A (110)-cut slab of ordered Mg₀.₅Cd₀.₅ (roughly 8 Å in thickness, outermost Cd sites occupied by Pb) was studied in GGA-PBE, where its work function φ equals 3.9 eV. A (001) film of TiCu (about 12 Å thick, with W for the outermost Ti) was studied in GGA-PBE, where its work function φ equals 5.0 eV. A (110) film of AgSe (about 10 Å thick, with Br for the outermost Se) was studied in optB88-vdW, where its work function φ equals 6.1 eV. The (100) surface of VNb₂N₃ (#31) (d_slab = 8.7 Å) was studied in RPBE, where its work function φ equals 3.9 eV. The (100) surface of Cu₅Pt (#12) (d_slab = 10.5 Å) was studied in r²SCAN, where its work function φ equals 4.5 eV. A two-dimensional crystal of WTaTe₄ (#8) (2-layer slab) was studied in r²SCAN, where its work function φ equals 5.0 eV. Within GGA-PBEsol, the (110) surface of ordered Zr₀.₅Ti₀.₅S (#99) (d_slab = 4.9 Å) is found to have a work function φ of 3.4 eV. The (110) surface of Cu₂SrN₂ (#10) (d_slab = 5.0 Å) was studied in GGA-PBE, where its work function φ equals 2.6 eV. The (10-10) surface of O1-TiLiS₂ (d_slab = 14.7 Å) was studied in r²SCAN, where its work function φ equals 4.6 eV. The (11-20) surface of ordered Ta₀.₅Nb₀.₅C (#187) (d_slab = 7.4 Å) was studied in GGA-PBE, where its work function φ equals 4.0 eV. A two-dimensional crystal of SbVSe₄ was studied in GGA-PBEsol, where its work function φ equals 5.3 eV. The (110) surface of B2 FeCo (#221) (d_slab = 8.0 Å) was studied in GGA-PBE, where its work function φ equals 4.9 eV. Within GGA-PBEsol, a (110) film of Li (about 10 Å thick, with Na for the outermost Li) is found to have a work function φ of 3.1 eV. The (110) surface of NiAg (Pm-3m) (12.7 Å film) was studied in GGA-PBE, where its work function φ equals 4.5 eV. A two-dimensional crystal of GeSSe (#156) (2-layer slab) was studied in PBEsol+D3(BJ) (remark: doubtful), where its work function φ equals 6.0 eV. Within LDA, the (0001) surface of Mo₃KTe₃ (#176) (d_slab = 11.4 Å) is found to have a work function φ of 4.6 eV. The (001) surface of IrNbSi (#62) (d_slab = 7.3 Å) was studied in GGA-PBEsol, where its work function φ equals 4.5 eV. Within r²SCAN, the (010) surface of NiCoGeSi (#31) (d_slab = 15.8 Å) is found to have a work function φ of 4.8 eV. The (110) surface of B2 CuY (d_slab = 9.7 Å) was studied in GGA-PBEsol, where its work function φ equals 3.3 eV. The (110) surface of CuLi₂Ge (#216) (d_slab = 8.5 Å) was studied in GGA-PBE, where its work function φ equals 3.9 eV. A two-dimensional crystal of VWS₄ (#12) (2-layer slab) was studied in PBE+D3(BJ), where its work function φ equals 5.9 eV. Within optB88-vdW, a sheet of C (R-3m) (5 layers) is found to have a work function φ of 4.5 eV. As measured, C (P63/mmc) has a work function of 4.8 eV (film, 7 layers, Kelvin probe force microscopy in ultra-high vacuum). Within LDA, a sheet of HfZrSe2Te2 (Cm) (1 layer) is found to have a work function φ of 5.1 eV. The (101) surface of ThCr2Si2-type Rh₂BaAs₂ (d_slab = 11.5 Å) was studied in r²SCAN, where its work function φ equals 4.1 eV. The (110) surface of FeCo4 (I4/mmm) (7.1 Å film) was studied in GGA-PBE, where its work function φ equals 4.5 eV. Within GGA-PBE, a two-dimensional crystal of NbZrHfTe₆ (#8) (2-layer slab) is found to have a work function φ of 4.7 eV. Within GGA-PBEsol, the (001) surface of orthorhombic PtSi (#62) (d_slab = 9.0 Å) is found to have a work function φ of 4.7 eV. Experiment gives PtSi (Pnma) a work function of 4.97 eV. Within r²SCAN+SOC, a (11-20) film of Ta2BP (about 8 Å thick (on the ordered crystal's own axes), with Ga for the outermost B) is found to have a work function φ of 4.8 eV. Within GGA-PBEsol, the (010) surface of VTa₂C₃ (#15) (d_slab = 13.9 Å) is found to have a work function φ of 4.2 eV. Within GGA-PBE, the (100) surface of AgCa (#63) (d_slab = 8.2 Å) is found to have a work function φ of 2.9 eV. A two-dimensional crystal of 1T-PtSSe (5-layer slab) was studied in MS2 (remark: doubtful), where its work function φ equals 5.8 eV. The (001) surface of IrWO₄ (#14) (d_slab = 5.2 Å) was studied in r²SCAN, where its work function φ equals 6.1 eV.